monoclinic CrTe3O12 [P2_1, No. 4] by HSE06 hybrid DFT -> calculated band-gap energy 2.87 eV
Cs3MgCl5 [I4/mcm] by r2SCAN+rVV10 -> calculated band-gap energy 5.27 eV
SrBi2O4 [P42/mbc] by HSE06 hybrid DFT -> calculated band-gap energy 3.68 eV
orthorhombic Mg4InPTe4 [Cmc2_1, No. 36] by HSE06 hybrid DFT -> calculated band-gap energy 2.75 eV
monoclinic La2Y3TaWO12 [C2, No. 5] by G0W0 with spin-orbit coupling -> calculated band-gap energy 2.97 eV
trigonal Zr15C13O4 [P-3m1, No. 164] by r2SCAN meta-GGA -> calculated band-gap energy 0.00 eV
SnSeS [P3m1] by r2SCAN meta-GGA -> calculated band-gap energy 1.26 eV [experiment: SnSeS (alloy, P-3m1): band gap 1.59 eV (nanostructure, diffuse reflectance)]
trigonal In3AsSe2 [P3m1, No. 156] by HSE06 hybrid DFT -> calculated band-gap energy 0.57 eV
chalcopyrite BeGeAs2 by HSE06 hybrid DFT -> calculated band-gap energy 1.28 eV
rhombohedral Ca2BiI [R-3m, No. 166] by HSE06 hybrid DFT -> calculated band-gap energy 1.58 eV
Rb2AgVTe4 [Fddd] by HSE06 hybrid DFT -> calculated band-gap energy 1.37 eV
hexagonal LiBa3SiTe4I3 [P6_3, No. 173] by HSE06 hybrid DFT -> calculated band-gap energy 2.56 eV
cubic YHO [F-43m] by HSE06 hybrid DFT -> calculated band-gap energy 4.97 eV [experiment: YHO (fcc): optical gap 3.6 eV (film, direct allowed transitions, approximate value)]
monoclinic Sr6ZnFe2WO14 [C2, No. 5] by r2SCAN+U -> calculated band-gap energy 0.26 eV
PdO2 [Pnma] by HSE06 hybrid DFT -> calculated band-gap energy 2.24 eV
rhombohedral Lu2Mg3O6 [R3m, No. 160] by HSE06 hybrid DFT -> calculated band-gap energy 3.93 eV
trigonal In11Si12AsSe36 [P321, No. 150] by HSE06+D3 -> calculated band-gap energy 1.55 eV
Rb4MgW2O6F6 [R-3m] by HSE06 hybrid DFT -> calculated band-gap energy 5.52 eV
trigonal Al2TeO6 [P321, No. 150] by HSE06 hybrid DFT -> calculated band-gap energy 5.07 eV
Ag7MnV7SiF48 [C2/m] by HSE06 hybrid DFT -> calculated band-gap energy 1.82 eV
orthorhombic Ca6Bi2S9 [Cmcm, No. 63] by G0W0 with spin-orbit coupling -> calculated band-gap energy 2.51 eV
Cs17LiPr18S36 [P3m1] by HSEsol (remark: 4f levels left out) -> calculated band-gap energy 2.86 eV
tetragonal K2PdSi5S12 [P4/nbm, No. 125] by HSE06 hybrid DFT -> calculated band-gap energy 2.62 eV
rhombohedral Y2ZnSe4 [R-3m, No. 166] by r2SCAN meta-GGA -> calculated band-gap energy 1.57 eV
rhombohedral Li4FeNb3O12 [R3, No. 146] by HSE06 hybrid DFT -> calculated band-gap energy 2.59 eV
brunogeierite (Fe2GeO4) by r2SCAN+U -> calculated band-gap energy 1.65 eV [experiment: optical gap 2.3 eV (spinel, single crystal, approximate, optical absorption edge)]
monoclinic Ni3Al4O9 [C2/m, No. 12] by HSE06 hybrid DFT -> calculated band-gap energy 4.64 eV
orthorhombic Lu2HfSnS6 [Fdd2, No. 43] by HSE06 hybrid DFT -> calculated band-gap energy 1.52 eV
RbGaGe4Se10 [I-4] by HSE06 hybrid DFT -> calculated band-gap energy 2.73 eV
orthorhombic MoO2 [Pbcn, No. 60] by HSE06 hybrid DFT -> calculated band-gap energy 0.00 eV
Pt5Ge [P-3m1] by r2SCAN+rVV10 -> calculated band-gap energy 0.00 eV
tetragonal CdSb2O4 [P4_2/mbc, No. 135] by r2SCAN meta-GGA -> calculated band-gap energy 3.04 eV